We ran revTPSS on Sc$_{3}$InAlN$_{5}$ in No. 160 and found that its calculated lowest direct band-gap energy E$_{dir}$ is 1.692 eV.
We ran PBEsol on InPO4 in P3121 (+4.5% shear strain between [1-100] and [11-20]) and found that its electron effective mass is 0.48 m_0.
We ran vdW-DF-C09 on Ni$_{2}$AuSn in No. 63 (under biaxial strain of +1.2% in the (001) plane) and found that its density of states within about 0.2 eV of the Fermi energy is 0.555 states/eV per atom.
When a sheet of HfZrS4 is calculated with PBEsol, the EA is 5.3 eV.
We ran PBE on aluminum orthotantalate (AlTaO$_{4}$) in No. 12 and found that its cell length a is 12.27 Å, its unit cell dimension b is 3.812 Å, its unit-cell edge length c is 6.514 Å, its ρ is 6.225 g/cm3 and its avg. NN distance r$_{NN}$ is 1.880 Å. When AlTaO4 (C2/m) is measured, a = 12.135, b = 3.776, c = 6.449 Å (database entry for the structure in Z. Anorg. Allg. Chem. 596, on the paper's own axes). When AlTaO4 (alumotantite, Pbcn) is measured, the density is 7.47 g/cm³.
When cubic titanium(IV) carbide is calculated with SCAN, the density of states within about 0.2 eV of the Fermi energy is 0.125 states/eV per atom.
When chalcopyrite LiGaTe2 in I-42d is calculated with PBE+D3, the volume is 30 Å³/atom.
When an atomically thin sheet of TaWS$_{2}$Se$_{2}$ is calculated with PBEsol, the density of states within about 0.2 eV of the Fermi energy is 0.481 states/eV per atom.
We ran PBE on TiSiN$_{2}$O in No. 8 and found that its volume is 13 Å³/atom.
When CdMnTe2 in I-42d is calculated with PBE+SOC (remark: not the ground state), the net magnetization is 1.2 μB/atom.
When Pd$_{2}$HgAg in No. 12 (biaxially strained by +2% in the (010) plane, cell otherwise fixed) is calculated with PBE, the calculated band gap is 0.0 eV.
When Sc$_{3}$AlN$_{4}$ in No. 6 (under biaxial strain of -1% in the (010) plane) is calculated with HSE06 (remark: doubtful: it includes the strain energy of another functional's geometry), the E$_{strain}$ is -0.220 meV/atom.
We ran PBE+U on Cu4VMn3O8 in C2/m and found that its largest atomic spin magnetic moment is 4.510 μ_B.
We ran SevenNet-l3i5+D3(BJ) (machine-learned potential) on KNaFeF$_{4}$ in No. 107 (+2% [001] uniaxial strain) and found that its volume is 15 Å³/atom.
When chalcopyrite NaPN$_{2}$ in No. 122 (under biaxial strain of -1.6% in the (001) plane) is calculated with PBE (remark: doubtful), the directionally averaged hole effective mass (harmonic mean) is 1.855 m_0.
We ran r2SCAN on TaNb2CN2 in C2/m (remark: doubtful: it includes the strain energy of another functional's geometry) and found that its formation energy is -1.0 eV/atom.
We ran HSEsol on Sn4Ge2Se3Te3 in P3m1 (+2.25% shear strain between [0001] and [11-20]) (remark: doubtful: the gap is so narrow that the bands may be crossed or inverted) and found that its calculated lowest direct band-gap energy E$_{dir}$ is 0.112 eV.
We ran PBEsol on PdPt$_{5}$GeSi$_{5}$ in No. 25 and found that its density of states within about 0.4 eV of the Fermi energy is 0.174 states/eV per atom.
We ran PBE on MgZn2S2Se in P3m1 (at 2 GPa) and found that its volume is 22 Å³/atom.
We ran PBEsol on MoMn$_{5}$Ir$_{2}$ in No. 38 (under biaxial strain of +1.6% in the (010) plane) and found that its density of states within about 0.2 eV of the Fermi energy is 1.141 states/eV per atom, its E$_{strain}$ is 11.15 meV/atom and its average in-plane normal stress (+ tensile, − compressive) is 9.285 GPa.
We ran MEAM (force field) on Fe in I4/mmm (remark: doubtful) and found that its volume is 12 Å³/atom. When Fe (Im-3m) is measured, the volume is 11.64 Å³/atom (10 K, diffraction).
When CoPdGe$_{2}$ in No. 4 is calculated with PBE, the volume is 15 Å³/atom.
We ran PBE on lanthanum vanadium trioxide (LaVO$_{3}$) in No. 221 (2 GPa) (remark: doubtful) and found that its spin polarization near the Fermi level is 86.08 %.
We ran HSE06 on a sheet of HfSnSSe3 (+3% biaxial strain in its plane) (remark: doubtful) and found that its ionization potential (IP) is 6.5 eV.